Task: estimate the SCAN result for Fe3GeS4O in P-6m2.
Answer: density of electronic states g(E) within roughly 0.2 eV on either side of the Fermi level 0.508 states/eV per atom, spin polarisation in the vicinity of the Fermi level -86.87 % and highest spin moment of any atom 3.540 μB

Q: What does PBE give for NbTi3N4 in P4/mmm?
A: The density of electronic states g(E) within roughly 0.2 eV on either side of the Fermi level is 0.428 states/eV per atom.

Q: What does rSCAN give for ordered W0.5Mo0.5OS in P-6m2 (pressurized to 4 GPa)?
A: The density of electronic states g(E) within roughly 0.2 eV on either side of the Fermi level is 0.113 states/eV per atom.

Q: What does PW91 give for W2B in I4/mcm?
A: The density of electronic states g(E) within roughly 0.2 eV on either side of the Fermi level is 0.577 states/eV per atom.

In experiments on Sn (Fd-3m), the C11 is 70 GPa (inelastic neutron scattering data), the C12 is 29.3 GPa (inelastic neutron scattering) and the C44 is 36.2 GPa (gray tin). In experiments on Sn (I41/amd), the shear modulus is 18.4 GPa (cast) and the Young's modulus is 55 GPa (298 K).
Q: What does LDA give for alpha-Sn?
A: The density of electronic states g(E) within roughly 0.2 eV on either side of the Fermi level is 0.029 states/eV per atom, the polycrystalline shear modulus in the Voigt-Reuss-Hill approximation is 27.51 GPa, the Young's modulus (Voigt–Reuss–Hill average) is 68.73 GPa, the C11 is 72.11 GPa, the C12 is 32.40 GPa and the C44 is 34.23 GPa.

Q: What does PBEsol give for OsCo4N4 in P-43m (lattice parameters set to Mg4OsN4 values) (remark: doubtful)?
A: The density of electronic states g(E) within roughly 0.2 eV on either side of the Fermi level is 0.785 states/eV per atom, the spin polarisation in the vicinity of the Fermi level is -53.30 % and the highest spin moment of any atom is 1.856 μB.

Q: What does revTPSS give for WZrK2O6 in P4/mmm (pressurized to 9 GPa)?
A: The density of electronic states g(E) within roughly 0.2 eV on either side of the Fermi level is 0.099 states/eV per atom.

Task: estimate the PBE result for TaBiS2Se2 in Cm (uniaxial strain ε = +3% along [010]).
Answer: density of electronic states g(E) within roughly 0.2 eV on either side of the Fermi level 0.256 states/eV per atom